| compound | space group | case | theory | remark | result | experimental value |
|---|---|---|---|---|---|---|
| HfSe4Ti | C2/m | two-dimensional (2D) nanosheet, 1 ML | PBE+D3(BJ) | - | cleavage energy Ecl 0.48 J/m2 | - |
| FeB-type zirconium monosilicide | - | (100) surface plane, film thickness 14.0 Å | PBEsol | - | density of states N(E) averaged over approximately EF ± 0.2 eV 0.502 states/eV per atom | - |
| chalcopyrite magnesium silicon arsenide | - | (110) surface plane, film thickness 10.5 Å | HSEsol | - | calculated electronic band gap 1.54 eV | bulk MgSiAs2 (I-42d): band gap 1.83 eV |
| GaIn2O6Sc | R3 | - | PBEsol0 | doubtful: it includes the strain energy of another functional's geometry | ΔH_mix relative to InScO3 (R3c) and InGaO3 (R3c) 4.619 meV/atom | - |
| Cd2SSe | P-4m2 | neutral Se vacancy, 32-atom cell | PBE0@PBE | - | calculated largest gap near EF 2.621 eV; calculated energy gap between occupied and unoccupied states 2.621 eV | - |
| Al3As2Ga2InP4 | Cm | - | PBEsol | - | heat of formation -0.41 eV/atom | - |
| δ-titanium hydride | - | neutral vacancy on the H sublattice (V_{H}), hydrogen-rich, 48 atoms/cell | PET-OMat-S (machine-learned potential) | - | E_f 0.80 eV | - |
| TaW | Cmmm | neutral N interstitial, 32-atom cell | PBE | - | density of states N(E) averaged over approximately EF ± 0.4 eV 0.620 states/eV per atom | - |
| Ge3STe2 | Cm | - | SevenNet-0 (machine-learned potential) | doubtful: it relaxed to a cell whose proportions differ from the given one's by over 8% | minimum optical phonon frequency ω_min at the Γ point (imaginary modes negative) 51.07 cm-1 | - |
| Al2InN4Sc | P3m1 | neutral antisite Sc on the Al sublattice (Sc_{Al}) (site 2 of 2), pure-element reservoirs, 32-atom supercell | PBEsol | - | E_f -0.82 eV | - |
| AuInTe2 | R3m | - | PET-OMat-S (machine-learned potential) | - | bulk modulus K 29 GPa | - |
| L12 Co3Nb | Pm-3m | - | PBEsol | - | density of states N(E) averaged over approximately EF ± 0.2 eV 0.975 states/eV per atom; average vF 2.672 10⁵ m/s | - |
| beta-mercury sulfide | F-43m | - | r2SCAN | - | lattice constant a 5.938 angstrom; density ρ 7.380 g cm⁻³; mean nearest-neighbor separation 2.571 angstrom; smallest interatomic separation 2.571 angstrom | a = 5.85 Å (cF8), density 7.73 g/cm³ (cubic, black, 293 K) |
| GeSi | Pmna | (001) biaxial strain, ε∥ = -3% | LDA | - | calculated energy gap between occupied and unoccupied states 0.099 eV | - |
| rock-salt LaS | Fm-3m | - | PET-MAD-S 1.6 (machine-learned potential) | - | mean atomic volume 25.6 A^3/atom | volume 24.24 Å³/atom (diffraction) |
| Cs2SnBr3I3 | Fmm2 | - | PBE | doubtful: it includes the strain energy of another functional's geometry | heat of formation -1.17 eV/atom | - |
| Li2Mg | I4/mmm | - | PBE | - | density ρ 1.056 g cm⁻³; mean nearest-neighbor separation 2.929 angstrom; lattice constant a 3.432 angstrom; cell length c 10.20 angstrom; average distance from Mg to its 12 nearest neighbors 3.127 angstrom; average distance from Li to its 12 nearest neighbors 3.100 angstrom | - |
| MoGeSi | Cmcm | (001) surface, 7.0 Å film | SevenNet-0 (machine-learned potential) | - | E_surf 0.94 J/m2 | - |
| HfN6Ti5 | C2/m | (100) surface plane, film thickness 6.5 Å | r2SCAN | - | electron work function 2.79 eV | - |
| CdLi3 | Fm-3m | (110) surface plane, film thickness 11.6 Å | PBE | - | electron work function 3.40 eV | - |
| Ge2SSe | Pmn21 | neutral antisite Ge on the Se sublattice (Ge_{Se}), pure-element reservoirs, 32-atom supercell | LDA | doubtful: it includes the strain energy of another functional's geometry | E_f 2.01 eV | - |
| CuAl5S8 | F-43m | neutral S-on-Al antisite (6-fold site), 28-atom cell | PBE | - | mean outward relaxation of the nearest neighbours around the defect 0.097 angstrom; maximum displacement of a host atom from its unrelaxed position 0.159 angstrom | - |
| CdH2O2 | P-3m1 | two-dimensional (2D) nanosheet, 3 layers thick | r2SCAN | - | valence band maximum below the vacuum level 4.49 eV | - |
| MgSiN2 | P3m1 | (11-20) surface, 9.3 Å film | LAK | - | calculated Eg^dir 2.176 eV | MgSiN2 (Pna21): smallest direct gap 6.35 eV (film, optical transmittance) |
| C5Ti4W | R-3m | substitutional Nb impurity at the Ti site (Nb_{Ti}) (site 2 of 2), 25% Nb substitution | LDA | - | density of states N(E) averaged over approximately EF ± 0.4 eV 0.320 states/eV per atom | - |
| Br2CrGaS2 | Pmm2 | two-dimensional (2D) nanosheet, 1 ML | LDA | - | electron affinity 5.59 eV | - |
| Ge2O8SiSn | P-1 | - | LDA | doubtful: it includes the strain energy of another functional's geometry | ΔH_mix relative to SnGeO4 (P21/c) and SiGeO4 (P21/c) -8.271 meV/atom | - |
| BrPbS2Sb | C2/m | (100) surface plane, film thickness 20.5 Å | WC | - | valence band maximum below the vacuum level 4.75 eV | - |
| Cs4Sn3PbCl12 | Im-3m | - | PBEsol | - | electron effective mass m* 0.17 m₀ | - |
| MoS2Se2V | P-6m2 | - | r2SCAN | - | density of states N(E) averaged over approximately EF ± 0.4 eV 0.306 states/eV per atom; spin polarization near the Fermi level -31.11 %; largest local magnetic moment (spin contribution) 0.959 Bohr magnetons | - |
| α-cesium chloride | Pm-3m | (110) surface plane, film thickness 5.8 Å | LDA | doubtful: it includes the strain energy of another functional's geometry | E_surf 0.27 J/m2 | - |
| NiPdSi2 | P21/m | (001) surface plane, film thickness 17.8 Å | PBE | - | mean nearest-neighbor separation 2.336 angstrom; film thickness (nucleus to nucleus) 16.61 angstrom; smallest interatomic separation 2.286 angstrom | - |